First-principles data

AuTlTe2 (I-4m2) by MACE-MPA-0 (machine-learned potential) -> lowest q = 0 optical phonon frequency ν_opt (minus sign if imaginary) 25.97 cm^-1
SnRu2SeS2 (Pc) by SevenNet-0+D3(BJ) (machine-learned potential) -> lowest q = 0 optical phonon frequency ν_opt (minus sign if imaginary) 48.65 cm^-1
wurtzite cadmium(II) telluride by DFT-PBEsol -> volume 34 Å^3/atom; vs measured: CdTe (F-43m): volume = 34.01 Å³/atom (diffraction)
ordered In0.5Al1.5O3 (Cm) by DFT-PBE -> heat of formation -2.5 eV/atom
TaScBa2O6 (P4/mmm) by SevenNet-0 (machine-learned potential) -> heat of formation -3.2 eV/atom
TiSnPb2O6 (P4/mmm) by DFT-PBE -> D_calc 8.475 g cm⁻³, mean distance to the closest neighbouring atom 2.155 angstrom, unit-cell edge length a 4.058 angstrom, unit-cell parameter c 8.055 angstrom, ⟨dNN⟩ (Sn site, 6-fold coordination) 2.050 angstrom
Sc3GaN4 (R-3m) by DFT-PBE -> C13 88.78 GPa, C33 411.9 GPa, C44 95.52 GPa, νH 0.261, aggregate compressional wave velocity VP 8.462 km s⁻¹, transverse wave speed cT in a polycrystalline solid 4.812 km s⁻¹
LaCrSb3 (Pbcm) by DFT-PBE -> unit-cell edge length a 13.41 angstrom, b-axis lattice constant 6.268 angstrom, unit-cell parameter c 6.157 angstrom; vs measured: a = 13.264, b = 6.182, c = 6.094 Å (orthorhombic layered LaCrSb3 type, 5 K, neutron powder diffraction, on the paper's own axes)
CdZn2O3 (Cm), +1.5% uniaxial strain along [100] by DFT-PBEsol -> total energy per atom referenced to zero strain 0.754 meV/atom, applied uniaxial stress (σ > 0 for tension) 1.379 GPa
MoReS6 (P4/m) by DFT-PBEsol -> heat of formation -0.2 eV/atom
Ni2Sr3O5 (Immm), (100) biaxial strain, ε = +1.2% by rigid-ion Morse (force field) (remark: doubtful: it relaxed to a cell whose proportions differ from the given one's by over 8%) -> volume 15 Å^3/atom
ordered Al0.75Ga0.25P (P-43m), (111) biaxial strain, ε = -0.8% by HSE06@PBE -> calculated smallest direct gap 2.274 eV
stannous telluride (SnTe) (Cmcm) by rev-vdW-DF2 -> heat of formation -0.3 eV/atom; vs measured: SnTe (Fm-3m): formation enthalpy = -60.7 kJ/mol (298 K)
NbSSe, isolated sheet, biaxially strained in plane by +1% by DFT-r2SCAN (remark: doubtful) -> work function Φ 6.0 eV
ordered WTiSe0.5S0.5Te3 (Pm), (001) biaxial strain, ε = +0.75% by optB88-vdW -> volume 27 Å^3/atom
Bi2SbTe3 (P-3m1) by PET-OMat-S (machine-learned potential) (remark: doubtful: it relaxed to a cell whose proportions differ from the given one's by over 8%) -> Hill shear modulus 20.58 GPa, E_VRH 53.70 GPa, C11 88.01 GPa, C12 48.56 GPa, C13 31.24 GPa, C33 46.66 GPa
Al3LuLa2O9 (Cmmm) by DFT-r2SCAN -> direction-averaged hole mass mh (harmonic mean) 0.880 m0
hübnerite (manganese tungsten oxide), in the ferromagnetic phase by DFT-r2SCAN -> total magnetic moment per atom 0.8 μB/atom
Mn6Sr2As5 (I4/mmm) by DFT-PBE -> largest single-site spin moment (m_max) 3.410 μB
ordered In0.5Ga0.25Al0.25N (Aem2) by PET-OMAD-S (machine-learned potential) -> ΔE relative to the I-4 configuration 7.948 meV/atom
AlMo4Se8 (F-43m) by DFT-PBEsol -> largest single-site spin moment (m_max) 0.173 μB
AlB2-type HfB2 (P6/mmm) by DFT-PBE -> volume 10 Å^3/atom; vs measured: volume = 9.90 Å³/atom (diffraction)
ordered In0.4Ga0.6P0.6As0.4 (Cm), (100) biaxial strain, ε = -0.75% by HSE06@PBE -> calculated bandgap energy 1.2 eV
L12 MgAg3 (Pm-3m), +1% biaxial strain in the (001) plane by MACE-MPA-0 (machine-learned potential) (remark: without LO-TO splitting) -> highest Γ-point phonon frequency 195 cm^-1
BiCa6SiN2 (Fm-3m) by DFT-r2SCAN (remark: without LO-TO splitting) -> highest Γ-point phonon frequency 418 cm^-1
lithium hexafluoroplatinate(IV) (Li2PtF6) (P4_2/mnm), (001) biaxial strain, ε = +1% by DFT-PBEsol (remark: without LO-TO splitting) -> highest Γ-point phonon frequency 624 cm^-1
tellurium-I by DFT-r2SCAN -> C33 61.14 GPa, C44 24.13 GPa, νH 0.217, aggregate compressional wave velocity VP 2.309 km s⁻¹, transverse wave speed cT in a polycrystalline solid 1.389 km s⁻¹, θD from the mean sound velocity 138.5 K; vs measured: C33 = 71.7 GPa (trigonal, single crystal, 298 K), C44 = 31.8 GPa (single crystal), Poisson's ratio = 0.33 (hexagonal), longitudinal speed of sound = 2610 m/s, transverse speed of sound = 1.41 km/s (polycrystal, 98% dense, ultrasonic pulse-echo), Debye temperature = 153 K (trigonal)
smithsonite (zinc(II) carbonate), under biaxial strain of +3% in the (10-10) plane, other dimensions fixed by DFT-PBE -> calculated smallest direct gap 4.166 eV
Fe3LaBa2O9 (P-3m1), +2% strain applied along the [11-20] axis by DFT (LDA) -> density of states within about 0.4 eV of the Fermi energy 0.342 states/eV per atom, spin polarisation in the vicinity of the Fermi level -48.36 %, largest single-site spin moment (m_max) 2.592 μB, total energy per atom referenced to zero strain 3.636 meV/atom, applied uniaxial stress (σ > 0 for tension) 5.333 GPa
Mn2Co2N (P4/mmm), +2% biaxial strain in the (110) plane by DFT-PBEsol -> unit-cell edge length a 3.731 angstrom, unit-cell parameter c 3.731 angstrom, D_calc 7.734 g cm⁻³, mean distance to the closest neighbouring atom 2.012 angstrom, distance from cobalt to the closest atom in its first coordination shell 1.866 angstrom, distance from Co to its farthest first-shell neighbor 2.679 angstrom
alpha-trizinc diphosphide (P4_2/nmc), (001) biaxial strain, ε = -1.6% by DFT-PBE -> volume 19 Å^3/atom; vs measured: unstrained Zn3P2 (P42/nmc): volume = 18.59 Å³/atom (diffraction)
Si2SeCTe5 (P3m1) by rev-vdW-DF2 (remark: doubtful: the result may have an error that comes from the set-up or the analysis) -> average distance from the Si site to its first coordination shell 2.852 angstrom